Crystal; Space group; Case; Method; Remark; low-frequency dielectric constant; measured
Ca₂NI; P6₃/mmc, hexagonal; biaxially strained by +2% in the (101̄0) plane; PBEsol; -; 15.9; -
PbTi₂SnO₆; Amm2, orthorhombic; biaxially strained by +3.6% in the (001) plane; PBEsol; doubtful; 134.9; -
ScSb₂Se₂S₂Br; C2/m, monoclinic; -; PBEsol; -; 42.8; -
Ba₂Cu₂STeSe; Cm, monoclinic; -; r2SCAN; doubtful; 16.7; -
CsVOBrCl₃; P1, triclinic; -; r2SCAN; doubtful; 6.3; -
Zn4O3S; I-42m; at 12 GPa; PBEsol; doubtful; 9.5; -
SrB2HfO6; R-3c; on the lattice of BaB2HfO6; PBEsol; -; 13.6; -
AgCuAl2O4; P-6m2; -1.2% biaxial strain in the (0001) plane; r2SCAN; -; 9.7; -
K₃InP₂; Ibam, orthorhombic; -; r2SCAN; doubtful; 12.4; -
rhombohedral LAO; -; (0001) in-plane biaxial strain of -4.5%, no out-of-plane cell relaxation; PBEsol; -; 21.9; unstrained LaAlO3 (perovskite, R-3c): static permittivity = 24 (300 K, length-dependent impedance measurement)
Rb₆Au₂IBr₃; C2, monoclinic; in the Cs₆Au₂IBr₃ lattice; PBEsol; -; 8.4; -
LiSr₂AuO₄; P4/mmm, tetragonal; -; r2SCAN; -; 12.9; -